With r2SCAN meta-GGA, we obtain for BaMg2HgCd (I4mm) a volume of 28.8 Å³ per atom.

Calculations on CeIr2Pt2B4 (P-4) with r2SCAN meta-GGA yield a volume of 13.4 Å³ per atom.

With DFT (PBE), we obtain for NbNiAs2 (Pnma) a volume of 15.7 Å³ per atom. In experiments on it, the volume is 15.42 Å³/atom (diffraction).

With r2SCAN meta-GGA, we obtain for ZnBeGe2N4 (I-42m) a volume of 10.2 Å³ per atom.

Calculations on LiFeS2 (P1) with r2SCAN+rVV10 yield a volume of 19.6 Å³ per atom.

Calculations on AgCrO2(SO4) (P21/m) with r2SCAN+U yield a volume of 13.4 Å³ per atom.

With PBE0, we obtain for potassium tetrafluoroiodate (P4/mmm) a volume of 22.1 Å³ per atom.

With r2SCAN meta-GGA, we obtain for Rb2NaLuF6 (Fm-3m) a volume of 16.8 Å³ per atom.

Calculations on nickel chloride (Fd-3m) with DFT (PBE) yield a volume of 20.7 Å³ per atom. When NiCl2 (R-3m) is measured, the volume is 20.31 Å³/atom (diffraction).

With r2SCAN meta-GGA, we obtain for K2Li3FeO4 (P21/c) a volume of 12.3 Å³ per atom.

Calculations on CrHf2O5 (C2/m) with DFT (PBE) yield a volume of 13.9 Å³ per atom.

Calculations on NaCuTiS3 (Cmcm) with r2SCAN meta-GGA yield a volume of 18.1 Å³ per atom.

With r2SCAN meta-GGA, we obtain for CaPt(CN)2 (P21/m) a volume of 17.2 Å³ per atom.

With r2SCAN+U, we obtain for YBi3Fe4O12 (Pm) a volume of 13.8 Å³ per atom.

Calculations on YCu3Te3 (R-3) with r2SCAN meta-GGA yield a volume of 23.9 Å³ per atom.

With r2SCAN meta-GGA, we obtain for Si2(CN2)N2 (Pc) (non-spin-polarized) a volume of 12.9 Å³ per atom.

With r2SCAN+rVV10, we obtain for LaNCl (C2/m) a volume of 21.7 Å³ per atom.

Calculations on NiRuF8 (C2/m) with r2SCAN meta-GGA yield a volume of 12.2 Å³ per atom.

With r2SCAN+rVV10, we obtain for KPa(BO3)2 (R-3) a volume of 13.9 Å³ per atom.

Calculations on CsPtAlO4 (Pmmn) with r2SCAN+rVV10 yield a volume of 15.1 Å³ per atom.

Calculations on LiGaSnF6 (Pc) with DFT (PBEsol) yield a volume of 13.6 Å³ per atom.

Calculations on GdMg4Rh5 (P4/m) with r2SCAN meta-GGA yield a volume of 15.8 Å³ per atom.

Calculations on Cs2CaMgBi2 (Pccm) with r2SCAN+rVV10 yield a volume of 41.0 Å³ per atom.

With r2SCAN meta-GGA, we obtain for EuIr2P2 (P4/nmm) a volume of 16.5 Å³ per atom.